Relaxed structures from a DFT study of O on Se's site in Bi2Se3 (R-3m)

They can include metastable forms and reference structures, such as a clean host or a free molecule. Learned potentials proposed many of the starting structures, and made any amorphous part.

A periodic cell (Bi20OSe29, charge +3, net moment 1 μB), relaxed in HSE06 with forces of up to 0.39 eV/Å left:
50
Lattice="-10.3616 3.5894 0 -4.1447 -4.7858 -9.76 -6.217 -5.9823 9.76" pbc="T T T"
Bi -12.457 -2.392 -7.865
Bi -8.364 -2.397 -7.81
Se -14.481 -3.594 -6.324
Se -10.289 -3.56 -6.3
Se -6.23 -3.632 -6.303
Se -12.449 -0.037 -6.28
Se -7.14 -4.377 -3.795
Se -10.294 -1.236 -3.457
Se -6.194 -1.021 -3.462
Se -12.4 -4.859 -3.447
Se -16.561 -4.762 -3.413
O -5.503 -4.397 -3.061
Bi -14.536 -6.012 -1.964
Bi -10.495 -6.183 -1.902
Bi -18.696 -6.031 -1.938
Bi -12.227 -2.505 -1.882
Bi -4.291 -2.371 -1.936
Bi -8.175 -2.236 -1.949
Bi -10.404 1.195 -1.913
Bi -6.232 -6.161 -1.631
Se -10.441 -3.548 -0.156
Se -12.294 -7.16 -0.136
Se -4.156 -0.188 -0.121
Se -14.536 -3.582 -0.022
Se -12.451 -0.029 0.001
Se -8.281 -0.042 -0.034
Se -10.32 3.57 0.004
Se -8.327 -7.229 0.08
Se -16.53 -7.134 0.051
Se -6.25 -3.598 0.095
Bi -6.202 -1.257 1.945
Bi -2.063 -1.306 1.874
Bi -10.365 -1.191 1.922
Bi -10.311 -8.397 1.97
Bi -16.584 -4.814 1.97
Bi -12.397 -4.794 1.977
Bi -8.214 -4.783 2.03
Bi -14.492 -1.184 1.954
Se -14.485 -6.031 3.455
Se -10.381 -5.982 3.474
Se -6.23 -5.963 3.506
Se -12.415 -2.421 3.461
Se -8.275 -2.375 3.483
Se -4.106 -2.395 3.473
Se -8.35 -7.262 6.279
Se -6.246 -3.693 6.273
Se -14.542 -3.604 6.299
Se -10.365 -3.615 6.276
Bi -8.345 -4.893 7.77
Bi -12.445 -4.685 7.848

A periodic cell (Bi20OSe29), relaxed in DD-RSH-CAM with forces of up to 0.11 eV/Å left:
50
Lattice="-10.3616 3.5894 0 -4.1447 -4.7858 -9.76 -6.217 -5.9823 9.76" pbc="T T T"
Bi -12.422 -2.396 -7.873
Bi -8.273 -2.398 -7.887
Se -14.491 -3.566 -6.325
Se -10.329 -3.561 -6.324
Se -6.153 -3.557 -6.335
Se -12.447 0.004 -6.322
Se -16.535 -4.754 -3.473
Se -12.475 -4.754 -3.465
Se -8.262 -4.768 -3.473
Se -6.226 -1.262 -3.473
Se -10.444 -1.186 -3.471
O -14.512 -1.185 -2.541
Bi -14.504 -5.991 -1.963
Bi -18.618 -5.943 -1.964
Bi -10.367 -5.937 -1.97
Bi -8.35 -2.37 -1.98
Bi -10.351 1.21 -1.965
Bi -6.065 -5.87 -1.918
Bi -4.156 -2.588 -1.919
Bi -12.629 -2.283 -1.91
Se -8.195 -7.109 -0.089
Se -10.466 -3.535 -0.059
Se -4.141 -0.106 -0.065
Se -16.561 -7.199 -0.016
Se -12.413 -7.188 -0.044
Se -14.526 -3.623 0.011
Se -6.26 -3.568 0.007
Se -12.414 0.015 0.023
Se -8.285 -0.004 -0.003
Bi -10.343 -8.378 1.877
Bi -16.59 -4.806 1.896
Bi -12.417 -4.798 1.893
Bi -8.303 -4.781 1.893
Bi -14.505 -1.193 1.93
Bi -10.343 -1.204 1.921
Bi -6.202 -1.178 1.909
Bi -2.046 -1.183 1.906
Se -14.513 -6.016 3.418
Se -10.356 -5.977 3.433
Se -6.253 -5.969 3.424
Se -12.435 -2.394 3.439
Se -8.273 -2.384 3.444
Se -4.116 -2.373 3.448
Se -8.298 -7.249 6.282
Se -14.492 -3.596 6.285
Se -10.365 -3.631 6.276
Se -6.213 -3.592 6.291
Bi -12.426 -4.835 7.805
Bi -8.294 -4.831 7.796
Se -16.551 -2.377 9.73

A periodic cell (Bi20OSe29, charge +2), relaxed in DD-RSH-CAM with forces of up to 0.43 eV/Å left:
50
Lattice="-10.3616 3.5894 0 -4.1447 -4.7858 -9.76 -6.217 -5.9823 9.76" pbc="T T T"
Bi -12.433 -2.388 -7.851
Bi -8.298 -2.415 -7.818
Se -6.167 -3.568 -6.378
Se -14.487 -3.567 -6.301
Se -10.252 -3.563 -6.294
Se -12.437 -0.013 -6.259
Se -7.4 -4.454 -3.602
Se -6.251 -1.052 -3.477
Se -12.394 -4.852 -3.441
Se -16.556 -4.763 -3.449
Se -10.316 -1.269 -3.445
O -5.645 -4.365 -3.138
Bi -18.658 -6.018 -1.954
Bi -14.537 -5.992 -1.951
Bi -4.349 -2.427 -2.013
Bi -10.464 -6.183 -1.899
Bi -8.212 -2.29 -1.893
Bi -10.406 1.176 -1.913
Bi -12.255 -2.512 -1.831
Bi -6.223 -6.092 -1.685
Se -4.155 -0.236 -0.171
Se -12.296 -7.162 -0.134
Se -10.435 -3.562 -0.12
Se -8.248 -7.177 0.021
Se -16.559 -7.129 0.017
Se -14.467 -3.631 0.049
Se -12.443 -0.037 -0.003
Se -8.286 0.034 0.027
Se -6.222 -3.589 0.078
Bi -10.305 -8.41 1.932
Bi -2.044 -1.251 1.87
Bi -14.472 -1.19 1.949
Bi -10.358 -1.158 1.934
Bi -6.199 -1.243 1.946
Bi -16.574 -4.824 1.965
Bi -12.401 -4.791 1.981
Bi -8.224 -4.806 2.039
Se -14.47 -6.057 3.466
Se -10.337 -5.995 3.487
Se -6.214 -5.968 3.511
Se -12.409 -2.408 3.483
Se -8.265 -2.372 3.49
Se -4.094 -2.374 3.47
Se -8.342 -7.272 6.262
Se -6.242 -3.677 6.255
Se -14.537 -3.608 6.285
Se -10.376 -3.617 6.275
Bi -8.34 -4.901 7.752
Bi -12.457 -4.704 7.851
Se -16.527 -2.412 9.751

A periodic cell (Bi20OSe29, charge +4), relaxed in DD-RSH-CAM with forces of up to 0.18 eV/Å left:
50
Lattice="-10.3616 3.5894 0 -4.1447 -4.7858 -9.76 -6.217 -5.9823 9.76" pbc="T T T"
Se -14.484 -1.211 -9.739
Bi -12.473 -2.379 -7.845
Bi -8.431 -2.351 -7.798
Se -14.478 -3.624 -6.298
Se -10.321 -3.547 -6.27
Se -12.436 -0.029 -6.261
Se -6.25 -3.766 -6.137
Se -7.095 -4.361 -4.055
Se -12.385 -4.855 -3.498
Se -10.281 -1.202 -3.477
Se -6.175 -1.013 -3.483
Se -16.568 -4.744 -3.421
O -5.656 -4.525 -3.069
Bi -18.737 -6.046 -1.959
Bi -14.508 -6.01 -2
Bi -8.177 -2.195 -1.969
Bi -10.492 -6.149 -1.936
Bi -12.228 -2.476 -1.929
Bi -4.246 -2.347 -1.919
Bi -10.398 1.221 -1.913
Bi -6.257 -6.185 -1.613
Se -12.277 -7.147 -0.153
Se -10.454 -3.548 -0.179
Se -14.573 -3.542 -0.09
Se -4.15 -0.202 -0.131
Se -8.273 -0.094 -0.086
Se -12.438 -0.038 -0.001
Se -16.475 -7.153 0.109
Se -6.242 -3.607 0.113
Se -8.416 -7.271 0.175
Bi -2.064 -1.378 1.897
Bi -10.352 -1.223 1.93
Bi -10.241 -8.321 1.967
Bi -16.562 -4.791 2.004
Bi -12.367 -4.794 1.992
Bi -6.198 -1.264 1.954
Bi -14.504 -1.186 1.97
Bi -8.194 -4.739 2.053
Se -14.481 -6.017 3.492
Se -10.373 -5.953 3.507
Se -6.227 -5.953 3.548
Se -12.401 -2.425 3.481
Se -8.259 -2.362 3.524
Se -4.12 -2.423 3.506
Se -6.237 -3.697 6.25
Se -10.355 -3.608 6.237
Se -8.349 -7.25 6.272
Se -14.536 -3.598 6.27
Bi -8.344 -4.871 7.767
Bi -12.429 -4.686 7.819

A periodic cell (Bi20OSe29, charge +1, net moment 1 μB), relaxed in DD-RSH-CAM with forces of up to 0.46 eV/Å left:
50
Lattice="-10.3616 3.5894 0 -4.1447 -4.7858 -9.76 -6.217 -5.9823 9.76" pbc="T T T"
Bi -8.295 -2.463 -7.874
Bi -12.431 -2.396 -7.845
Se -6.174 -3.578 -6.376
Se -14.473 -3.568 -6.305
Se -10.253 -3.578 -6.307
Se -12.422 -0.013 -6.254
Se -7.48 -4.481 -3.593
Se -16.55 -4.774 -3.444
Se -12.423 -4.798 -3.425
Se -10.344 -1.253 -3.442
Se -6.227 -1.113 -3.447
O -5.694 -4.393 -3.168
Bi -4.31 -2.605 -2.076
Bi -10.471 -6.099 -1.864
Bi -18.661 -6.016 -1.947
Bi -14.527 -5.996 -1.95
Bi -12.411 -2.37 -1.902
Bi -8.245 -2.314 -1.875
Bi -10.395 1.177 -1.923
Bi -6.178 -6.102 -1.692
Se -12.288 -7.138 -0.11
Se -10.403 -3.562 -0.062
Se -4.135 -0.161 -0.103
Se -8.252 -7.191 0.023
Se -16.554 -7.139 0.016
Se -12.442 -0.021 -0.009
Se -8.274 0.032 0.026
Se -14.454 -3.622 0.052
Se -6.191 -3.598 0.061
Bi -10.289 -8.406 1.93
Bi -10.358 -1.186 1.913
Bi -6.184 -1.236 1.927
Bi -2.042 -1.234 1.884
Bi -16.55 -4.819 1.978
Bi -12.386 -4.787 1.974
Bi -8.279 -4.778 1.956
Bi -14.486 -1.199 1.965
Se -14.458 -6.055 3.446
Se -10.328 -5.993 3.48
Se -6.211 -5.956 3.483
Se -12.39 -2.398 3.489
Se -8.266 -2.371 3.464
Se -4.099 -2.367 3.474
Se -8.344 -7.274 6.283
Se -14.517 -3.618 6.3
Se -10.359 -3.62 6.285
Se -6.239 -3.638 6.302
Bi -8.339 -4.9 7.785
Bi -12.427 -4.754 7.866
Se -16.525 -2.41 9.759

A periodic cell (Bi20OSe29, charge +3, net moment 1 μB), relaxed in DD-RSH-CAM with forces of up to 0.15 eV/Å left:
50
Lattice="-10.3616 3.5894 0 -4.1447 -4.7858 -9.76 -6.217 -5.9823 9.76" pbc="T T T"
Se -14.464 -1.211 -9.752
Bi -12.453 -2.398 -7.861
Bi -8.358 -2.392 -7.789
Se -14.487 -3.596 -6.301
Se -10.283 -3.565 -6.267
Se -6.224 -3.628 -6.269
Se -12.457 -0.041 -6.263
Se -7.152 -4.377 -3.815
Se -12.393 -4.852 -3.481
Se -10.295 -1.233 -3.474
Se -6.197 -1.025 -3.477
Se -16.559 -4.76 -3.431
O -5.555 -4.398 -3.073
Bi -14.523 -6.007 -1.973
Bi -4.282 -2.385 -1.954
Bi -8.182 -2.254 -1.963
Bi -10.479 -6.166 -1.923
Bi -18.695 -6.035 -1.947
Bi -12.246 -2.499 -1.9
Bi -10.393 1.197 -1.916
Bi -6.245 -6.154 -1.64
Se -10.447 -3.545 -0.161
Se -12.283 -7.16 -0.144
Se -4.156 -0.204 -0.135
Se -14.538 -3.585 -0.021
Se -12.443 -0.029 0.011
Se -8.281 -0.042 -0.034
Se -8.328 -7.23 0.081
Se -16.524 -7.134 0.055
Se -6.245 -3.6 0.097
Bi -2.063 -1.303 1.888
Bi -10.358 -1.194 1.928
Bi -10.318 -8.394 1.979
Bi -16.589 -4.812 1.973
Bi -12.39 -4.792 1.981
Bi -8.218 -4.779 2.039
Bi -6.206 -1.258 1.952
Bi -14.494 -1.185 1.964
Se -14.479 -6.026 3.474
Se -10.381 -5.984 3.492
Se -6.234 -5.963 3.527
Se -12.412 -2.419 3.482
Se -8.271 -2.374 3.504
Se -4.107 -2.392 3.494
Se -8.341 -7.264 6.264
Se -6.242 -3.688 6.253
Se -14.535 -3.611 6.278
Se -10.369 -3.613 6.256
Bi -8.346 -4.888 7.756
Bi -12.446 -4.693 7.845
